DFT results

AlTlNAs (R3m) was studied in PBEsol, where its density of states within about 0.2 eV of the Fermi energy equals 0.253 states/eV per atom.
Within MACE-MPA-0+D3(BJ) (machine-learned potential), Li2GaBS4 (I-4) is found to have a c<sub>44</sub> of 43.80 GPa, a ν<sub>VRH</sub> of 0.311, a longitudinal wave speed c<sub>L</sub> in a polycrystal of 6.053 km/s, a transverse acoustic velocity v<sub>T</sub> in polycrystalline form of 3.170 km/s and a Debye temperature (elastic) of 411.5 K.
Within LDA, W<sub>4</sub>HfSe<sub>10</sub> (P-3m1) (remark: doubtful: it includes the strain energy of another functional's geometry) is found to have a formation energy from the elements of -0.47 eV per atom.
CsO<sub>2</sub>Cl (Cmcm) was studied in HISS+SOC, where its theoretical lowest direct bandgap equals 5.361 eV.
Within HSE06, Zr<sub>2</sub>SiGe (Pmn2<sub>1</sub>) is found to have a V/N of 18.0 A^3/atom.
ThCr2Si2-type Ir<sub>2</sub>GdSi<sub>2</sub> was studied in r2SCAN, where its density of states within about 0.4 eV of the Fermi energy equals 0.298 states/eV per atom and its largest local spin magnetic moment μ<sub>spin</sub> equals 7.162 Bohr magnetons.
Within AFQMC, CsCl-type CsH is found to have a V/N of 26.6 A^3/atom. When CsH (Fm-3m) is measured, the volume is 32.40 Å³/atom (diffraction).
AgGaSe2 (P42/m) was studied in HSE06, where its theoretical bandgap energy equals 3.21 eV. In experiments on AgGaSe2 (chalcopyrite, I-42d), the band gap is 1.8 eV (298 K, direct).